Calculated properties

[DFT (PBEsol)] hexagonal Cd2MgPb (space group P6_3/mmc): density ρ = 7.333 g/cm3, nearest-neighbor distance averaged over all atoms = 2.958 Å, lattice parameter a = 5.167 Å, lattice parameter c = 8.939 Å, ⟨d⟩ from the Cd site to its 11 NNs = 3.268 Å
[rigid-ion Morse (force field)] rutile SnO2 (space group P42/mnm), -0.75% uniaxial strain along [001]: V/N = 12 A^3/atom; vs measured: unstrained SnO2 (P42/mnm): volume = 11.92 Å³/atom (diffraction)
[PBE+D3(BJ)] monoclinic Br4CaCd (space group C2/m): bulk modulus = 17 GPa
[HSE06@PBE] alpha-PbO2-type GeO2 (space group Pbcn): computed bandgap = 3.1 eV; vs measured: GeO2 (rutile, P42/mnm): band gap = 4.68 eV (10 K, optical absorption)
[DFT (PBEsol)] Se4SnV, free-standing 2D crystal: electron work function = 5.4 eV
[PET-OMat-S (machine-learned potential)] orthorhombic K2Se5 (space group P2_12_12_1) (remark: doubtful: it relaxed to a cell whose proportions differ from the given one's by over 8%): heat of formation = -0.6 eV per atom
[DFT (PBEsol)] Li8GeO6 (space group P63cm): hole effective mass mh* harmonically averaged over directions = 2.213 m_e
[DFT (PBEsol)] CsCl-type LiAu (space group Pm-3m): V/N = 14 A^3/atom
[LDA (VWN)] rhombohedral Co3Pb2 (space group R-3m): magnetic moment = 0.7 μ_B/atom
[r2SCAN meta-GGA] monoclinic Ge4SiSn2Zr (space group Pm): ⟨d⟩ from the Zr site to its 4 NNs = 2.648 Å
[PBE0] h-MgO (space group P63/mmc): computed bandgap = 5.7 eV; vs measured: MgO (Fm-3m): band gap = 7.8 eV (direct)
[PET-MAD-S 1.6 (machine-learned potential)] monoclinic Se5TaV (space group Pm): V/N = 28 A^3/atom
[DFT (PBEsol)] cubic GeNb (space group Fm-3m): single-crystal elastic constant C44 = 23.02 GPa, Voigt-Reuss-Hill Poisson ratio ν_VRH = 0.336, vL (polycrystal) = 5.449 km s⁻¹, transverse sound velocity vt of the polycrystalline aggregate = 2.706 km s⁻¹, elastic Debye temperature θD = 347.9 K
[LAK] orthorhombic OSTa (space group Pmn2_1), at a pressure of 6 GPa: computed bandgap = 0.0 eV
[WC] ordered MoSe0.5Te1.5, free-standing 2D crystal: computed lowest direct band-gap energy E_dir = 1.156 eV
[rev-vdW-DF2] hexagonal BSb (space group P-6m2): density ρ = 4.816 g/cm3, nearest-neighbor distance averaged over all atoms = 2.157 Å, lattice parameter a = 3.736 Å, ⟨d⟩ from the Sb site to its 3 NNs = 2.157 Å
[DFT (PBEsol)] orthorhombic ordered Ba0.5Sr0.5ZrO3 (space group Amm2): V/N = 14 A^3/atom
[DFT (PBE)] gamma-AgI: orientationally averaged electronic relative permittivity εr,∞ = 5.115, polarization-averaged long-wavelength refractive index = 2.262, Δn (ne − no) = 0.000; vs measured: electronic permittivity = 4.9 (zincblende), refractive index = 2.2 (miersite, at 589 nm); AgI (iodyrite, P63mc): size of the birefringence = 0.01 (single crystal, at 589 nm)
[HSE06@PBE] monoclinic O3SnZn (space group C2/m), +4.5% uniaxial deformation along [001]: computed bandgap = 2.4 eV; vs measured: unstrained O3SnZn (R-3): band gap = 3.7 eV (powder, optical absorption)
[MACE-MPA-0 (machine-learned potential)] Sr2HfNbO6 (space group P4/m): GH = 80.47 GPa, aggregate Young's modulus Y (VRH) = 204.9 GPa, single-crystal elastic constant C11 = 226.9 GPa, single-crystal elastic constant C12 = 99.49 GPa, single-crystal elastic constant C13 = 96.23 GPa, single-crystal elastic constant C33 = 337.5 GPa
[DFT (PBEsol)] monoclinic ordered Hf0.25Ti0.75O2 (space group C2/m): V/N = 11 A^3/atom
[DFT-LDA] orthorhombic ordered GeS0.5Se0.5 (space group Amm2): heat of formation = -0.3 eV per atom
[PW91] monoclinic CNZr2 (space group C2/m), +3.6% biaxial strain in (001), no Poisson relaxation: electronic DOS in a window of about ±0.2 eV centered on the Fermi energy = 0.283 states/eV per atom
[DFT (PBEsol)] monoclinic ordered LaTa0.5Nb0.5O4 (space group P2), +0.5% uniaxial deformation along [001]: lattice parameter a = 5.284 Å, unit cell dimension b = 5.654 Å, lattice parameter c = 5.484 Å, density ρ = 6.939 g/cm3, nearest-neighbor distance averaged over all atoms = 2.001 Å, shortest Nb–neighbor distance in the first coordination shell = 1.855 Å